Computed values

HgTe [F-43m] was studied in DFT (PBEsol) (remark: doubtful), where its longitudinal acoustic velocity (polycrystalline average) equals 2.700 km s⁻¹, its shear sound speed (polycrystalline) equals 1.208 km s⁻¹ and its elastic-constant Debye temperature T<sub>D</sub> equals 124.5 K. As measured, it has a longitudinal speed of sound of 2.76 km/s (298 K) and a Debye temperature of 141 K (from elastic constants, from ultrasonic elastic constants).
The (110) face of cubic diamond (C) (6.3 Å film, hydrogen-capped) was studied in HSE06@PBE, where its calculated minimum direct band gap equals 3.023 eV. Measurements on bulk C (diamond, Fd-3m) find a smallest direct gap of 7.12 eV (onset of direct absorption, natural diamond, optical absorption).
Within GFN1-xTB (tight binding), a neutral Se-on-S antisite in NbWSSe3 [P3m1] (24-atom cell) is found to have an electronic DOS in a window of about ±0.4 eV centered on the Fermi energy of 0.548 states/eV per atom.
Within SevenNet-0 (machine-learned potential), the (001) face of α-cristobalite GeO<sub>2</sub> (9.1 Å film) is found to have an E<sub>surf</sub> of 1.4 J/m^2.
Within DFT (PBE), the (110) surface of LiPdGa2 [Fm-3m] (4.4 Å film) is found to have an electron work function of 3.9 eV.
Within DFT (PBE), the point defect Hf<sub>Ti</sub> (next to 3 C and 3 N) in Ti<sub>3</sub>CN<sub>2</sub> [P-3m1] (8.33% Hf) is found to have an electronic DOS in a window of about ±0.4 eV centered on the Fermi energy of 0.371 states/eV per atom.
The (110) face of Li<sub>2</sub>GaPTe [P4/mmm] (5.0 Å film) was studied in DFT-LDA, where its calculated bandgap equals 0.0 eV.
The point defect N<sub>O</sub> (next to 2 Nb) in Ba<sub>2</sub>RuNbO<sub>6</sub> [P4/mmm] (16.7% N) was studied in WC, where its electronic DOS in a window of about ±0.4 eV centered on the Fermi energy equals 0.400 states/eV per atom and its degree of spin polarisation around E<sub>F</sub> equals -2.35 %.
Pd<sub>6</sub>ZnHg [P-6m2] was studied in r2SCAN meta-GGA (remark: doubtful), where its electronic DOS in a window of about ±0.4 eV centered on the Fermi energy equals 0.729 states/eV per atom.
Within WC, a neutral Ta vacancy in TaWC [P3m1] (27-atom cell, from the pure elements) (remark: doubtful: it includes the strain energy of another functional's geometry) is found to have a defect formation energy of 4.6 eV.
Within r2SCAN meta-GGA, the (010) face of K<sub>4</sub>HfCS<sub>6</sub> [Imm2] (11.3 Å film) is found to have an electron affinity χ of 3.0 eV.
A freestanding sheet of GeBiSbSe<sub>4</sub> [R3m] (1 layer) was studied in rev-vdW-DF2 (remark: doubtful), where its electron affinity χ equals 5.1 eV.
The (010) face of M'-type YTaO<sub>4</sub> (5.4 Å film) was studied in HSE06@PBE, where its electron affinity χ equals 2.3 eV.
The (11-20) face of CaHfNP [R3m] (7.0 Å film) was studied in DFT (PBE), where its mean nearest-neighbour distance equals 2.252 Å, its height difference between the highest and lowest nuclei in the film equals 6.452 Å and its minimum interatomic distance equals 2.026 Å.
Within DFT (PBE), the point defect Sn<sub>Al</sub> in In<sub>2</sub>GaAlO<sub>6</sub> [R3] (1 in 4) is found to have a cell parameter a of 5.353 Å, a c-axis length of 14.10 Å, a mean dopant-site bond length (CN = 6) of 2.115 Å and a relative variation of the volume per atom of 3.564 %.
thortveitite-type Sc<sub>2</sub>Si<sub>2</sub>O<sub>7</sub> was studied in DFT-LDA, where its atomic volume equals 11 Å3/atom. Measurements on it find a volume of 11.47 Å³/atom (diffraction).
Zn<sub>2</sub>SnO<sub>4</sub> [Pbam] was studied in RPBE (remark: doubtful: it includes the strain energy of another functional's geometry), where its ΔE<sub>f</sub> equals -1.3 eV per atom.
The point defect Bi<sub>Te</sub> in Li<sub>2</sub>Cu<sub>2</sub>SeTe [P4mm] (1 in 4) was studied in r2SCAN meta-GGA, where its energy of substitution equals 1.5 eV.
Pd<sub>6</sub>TeSe<sub>5</sub> [R32] was studied in PET-OMat-S (machine-learned potential), where its highest zone-center phonon frequency of the computed cell equals 167.3 cm-1 and its mixing energy relative to PdSe and PdTe in the P63/mmc structure equals 6.461 meV atom⁻¹.
The (100) face of MgZnTe<sub>2</sub> [Pmn2<sub>1</sub>] (8.9 Å film) was studied in HSE06 hybrid DFT, where its VBM depth below vacuum equals 6.2 eV.
The (111) face of Fe [Fm-3m] (11.8 Å film) was studied in DFT (PBE) (remark: doubtful: it includes the strain energy of another functional's geometry), where its E<sub>surf</sub> equals 2.8 J/m^2. In the lab, Fe (Im-3m) shows a mean surface energy of 2 J/m² (rounded value).
Within DFT (PBEsol), the point defect B<sub>Si</sub> in Ge<sub>7</sub>Si [R3] (1 in 4) is found to have an electronic DOS in a window of about ±0.4 eV centered on the Fermi energy of 0.168 states/eV per atom.
The (10-10) surface of wurtzite ZnO [P63mc] (8.4 Å film) was studied in DFT (PBEsol), where its VBM depth below vacuum equals 5.8 eV. In the lab, it shows an ionisation energy of 7.82 eV ((10-10) face).
Within DFT (PBE), the neutral point defect Va<sub>Mo</sub> in a sheet of MoTe<sub>2</sub> (36-atom cell) (remark: doubtful: the moment doesn't fit the electron count, so bands are partly filled on this k-mesh) is found to have a calculated max. energy gap near E<sub>F</sub> of 0.453 eV and a calculated HOMO-LUMO gap of 0.000 eV.
SnGe [P21/m] was studied in DFT (PBE), where its electronic DOS in a window of about ±0.4 eV centered on the Fermi energy equals 0.102 states/eV per atom.
Within MACE-MPA-0 (machine-learned potential), HfTiN [Pmn2<sub>1</sub>] is found to have an atomic volume of 14 Å3/atom.
Within DFT (PBE), the (010) face of orthorhombic SnS [Pnma] (8.1 Å film) is found to have an E<sub>surf</sub> of 0.3 J/m^2.
Within GFN1-xTB (tight binding), MoSi3C4 [P3m1] is found to have an electronic DOS in a window of about ±0.4 eV centered on the Fermi energy of 0.377 states/eV per atom.
SnGeSb<sub>4</sub>Te<sub>8</sub> [C2/m] was studied in GLLB-SC, where its calculated minimum direct band gap equals 0.347 eV.
Within PBE+D3(BJ), the (010) face of La<sub>4</sub>S<sub>5</sub>O [Cm] (8.6 Å film) is found to have a VBM depth below vacuum of 4.3 eV.
BeZn<sub>3</sub>O<sub>4</sub> [Cm] was studied in SevenNet-l3i5 (machine-learned potential), where its bulk modulus B<sub>0</sub> equals 140 GPa.
Se substituting for S in ZnCo2S4 [I41/amd] (1 in 16) was studied in SCAN, where its calculated max. energy gap near E<sub>F</sub> equals 1.060 eV and its calculated HOMO-LUMO gap equals 1.060 eV.